Simulation summary

Crystal & Symmetry & System & Theory & Calculated bandgap [eV] & measured \\
\hline
FeSi-type ruthenium monosilicide & - & under uniaxial strain of +0.5% in the [110] direction & TPSSh & 0.68 & unstrained RuSi (P213): band gap = 0.31 eV (activated resistivity) \\
N2Se3O2 & C2/c & - & rVV10 & 0.28 & - \\
As2S2Te & R3m, No. 160 & - & r2SCAN+SOC & 0.76 & - \\
ordered Mg0.5Cd0.5Se & R3m, No. 160 & - & hybrid DFT (HSE06) & 2.28 & - \\
BiHgRbCl6 & P312, No. 149 & - & DFT (r2SCAN) & 3.35 & - \\
ordered Zn0.5Cd0.5Al1.5Ga0.5O4 & P-1, No. 2 & - & hybrid DFT (HSE06) & 3.90 & - \\
BiCaBaSbO6 & R3, No. 146 & - & evGW0@PBEsol & 3.51 & - \\
B3P2Sb & Imm2, No. 44 & at a pressure of 6 GPa & DFT (r2SCAN) & 0.67 & - \\
ordered Ba0.5Sr0.5MgGe & P4mm, No. 99 & - & optB86b-vdW & 0.00 & - \\
TiZnAg2S2Te2 & Fmm2, No. 42 & - & hybrid DFT (HSE06) & 0.64 & - \\
M'-type lutetium tantalate & - & - & DFT (PBEsol) & 4.05 & - \\
ordered Sr0.5Ca0.5Rh2Sn2 & Cmmm, No. 65 & under uniaxial strain of +3% in the [001] direction & DFT (r2SCAN) & 0.00 & - \\
monoclinic copper germanium sulfide & - & -0.75% isotropic strain within the (001) plane & DFT (PBEsol) & 0.18 & unstrained Cu2GeS3 (Cc): band gap = 1.65 eV (powder, 295 K, quantum-efficiency edge) \\
La2ZnNiO6 & R-3 & on the lattice of La2ZnPtO6 & DD-r2SCANH & 2.20 & - \\
Al4InAuY & P4/mmm, No. 123 & - & DFT (PBEsol) & 0.00 & - \\
ordered PdIn0.5Ga0.5 & Cmmm, No. 65 & - & DFT (LDA) & 0.00 & - \\